inverse spinel Zn2SnO4 (Imma) was studied in r2SCAN meta-GGA, where its elastic shear modulus equals 65 GPa and its Young's modulus of elasticity equals 173 GPa.

In the lab, CuIr2S4 (Fd-3m) shows a density of 7.84 g/cm³ (cuproiridisite). Within r2SCAN meta-GGA, spinel CuIr2S4 is found to have a crystal density of 8.00 g/cm^3, an energy relative to competing phases of -31 meV/atom, an E_coh of 4.77 eV per atom and a DOS(EF) of 0.56 per eV per atom.

In the lab, FeNbO4 (P2/c) shows an optical gap of 2.04 eV (monoclinic, powder, diffuse reflectance). monoclinic FeNbO4 (P2/c, No. 13) was studied in HSE06 hybrid DFT, where its computed band-gap energy equals 3.6 eV.

Within HSE06, as a correction to r2SCAN+rVV10, the (100) surface plane of Sm2(SeO3)3 (P-1, No. 2) (remark: 4f levels left out) is found to have an IP (HSE06) of 7.54 eV and an electron affinity (EA) from the HSE06 hybrid functional of 2.26 eV.

Within r2SCAN meta-GGA, CaTeO4 (P2/c, No. 13) is found to have a magnetic moment per atom of 0.0 μB/atom.

The (120) surface plane of Cu2ZnSiSe2S2 (Pmn2_1, No. 31) was studied in r2SCAN meta-GGA, where its surface energy γ equals 0.3 J/m².

The (001) surface plane of Ti4N5 (I4/m, No. 87) was studied in r2SCAN+rVV10, where its surface energy γ equals 1.5 J/m².

Within r2SCAN meta-GGA, the (001) surface plane of Tl2(IO3)3 (P-1, No. 2) is found to have a surface energy γ of 0.2 J/m².

Within r2SCAN+rVV10, Ga2SbAs (I-42d, No. 122) is found to have an average volume per atom of 25 Å³ per atom.

ScCd2 (P6/mmm, No. 191) was studied in r2SCAN meta-GGA, where its γ (most stable face and termination) equals 0.89 J/m² and its work function ϕ of the energetically favoured termination of the easiest-to-form crystal face equals 4.00 eV.

Sr5Ti5O13 (P4/m, No. 83) was studied in r2SCAN meta-GGA, where its weighted surface energy of the Wulff shape equals 1.106 J/m², its relative area of the most exposed facet family in the Wulff construction equals 24 %, its flatness of the equilibrium crystal shape equals 1, its Wulff shape elongation equals 1.08, its sphericity Ψ of the equilibrium particle shape equals 0.95 and its E_form (5 nm NP) equals -3.124 eV per atom.

cubic perovskite AgZnF3 was studied in r2SCAN+rVV10, where its formation energy per atom equals -2.0 eV per atom.

An interstitial F atom in HfTi3N4 (Pm-3m, No. 221) was studied in r2SCAN-L, where its Eb of one added F atom equals -0.40 eV, its change in cell volume induced by one extra fluorine atom equals 14.5 Å³ and its change in total magnetization of the cell upon insertion of one F atom equals 0.00 μ_B.

Within r2SCAN meta-GGA, the (120) surface of LuGaN2 (Pna21) is found to have a surface energy γ of 1.6 J/m².

In experiments on MoTe2 (P21/m), the formation enthalpy is -84 kJ/mol (powder, 298.15 K, quoted from O'Hare and Hope). Within r2SCAN+D4, 1T'-MoTe2 is found to have a formation energy per atom of -0.3 eV per atom.

Within r2SCAN meta-GGA, ScInTe2 (R-3m, No. 166) is found to have an average volume per atom of 31 Å³ per atom.

Li60Ta11NbO60 (C2/m, No. 12) was studied in r2SCAN meta-GGA, where its formation energy per atom equals -2.5 eV per atom.

Within r2SCAN meta-GGA, the (111) surface of SrIrGa3 (Cmcm) is found to have an E_vac − EF of 2.7 eV.

Within HSE06 hybrid DFT, Ga3O3N (Imm2) is found to have a computed minimum direct energy gap of 2.41 eV and a computed band gap with SOC of 2.41 eV.

Experiment gives FeAsO4 (P21/c) an ordered moment of 4.01 μB (for Fe, 4.2 K, time-of-flight neutron powder diffraction). FeAsO4 (Pnma, No. 62) was studied in r2SCAN+U, where its maximum local moment m_max equals 3.96 μ_B, its magnetization equals 0.00 T and its FM stabilisation energy against the most favourable competing order equals -36 meV per magnetic atom.

The (210) surface plane of A15 Mo3Ga (Pm-3n, No. 223) was studied in r2SCAN meta-GGA, where its E_vac − EF equals 4.5 eV.

Within r2SCAN+rVV10, Ag3Sn2Ge3P6 (I-43m, No. 217) is found to have a magnetic moment per atom of 0.0 μB/atom.

Measurements on ScAl3 (L12 ordered cubic, Pm-3m) find a formation enthalpy of -174 kJ/mol (300 K). D022-ScAl3 (I4/mmm) was studied in r2SCAN+rVV10, where its formation energy per atom equals -0.4 eV per atom.

Within the study of adsorption in HSE06+D4 (starting from r2SCAN+rVV10's structures), the (101) surface plane of AlSb2Te2Br4 (P-1, No. 2) is found to have a CO adsorption energy (HSE06+D4) of -0.28 eV.

Within an optimally tuned hybrid (PBE-based), BiTeCl (P6_3mc, No. 186) is found to have a tuned short-range exact-exchange mixing parameter of 27.0 % and a quadratic spread of the Wannier function used to tune the functional of 4.56 Å².

Within r2SCAN+rVV10, the (110) surface of RbLaS4 (P4/nbm) is found to have an E_vac − E_VBM of 5.7 eV.

Ca2Mg2As2O (I4/mmm, No. 139) was studied in HSE06 hybrid DFT, where its computed minimum direct energy gap equals 1.77 eV.

Within r2SCAN meta-GGA, Ca3Fe3N5 (P1, No. 1) is found to have a magnetic moment per atom of 0.0 μB/atom.

Within r2SCAN meta-GGA, an interstitial N atom in Tb4Pb2C (I4/mmm, No. 139) (remark: 4f moments left out) is found to have an Eb of one added N atom of 1.97 eV, a change in cell volume induced by one extra nitrogen atom of 4.5 Å³ and a change in total magnetization of the cell upon insertion of one N atom of 0.00 μ_B.

The (103) surface plane of Nb2Si (I4/mcm, No. 140) was studied in r2SCAN meta-GGA, where its surface energy γ equals 2.6 J/m².

The (112) surface plane of Sc3Pt7Si4 (C2/m, No. 12) was studied in r2SCAN meta-GGA, where its E_vac − EF equals 4.5 eV.

Within r2SCAN meta-GGA, the (110) surface of LiPN2 (I-42d) is found to have a surface energy γ of 2.1 J/m².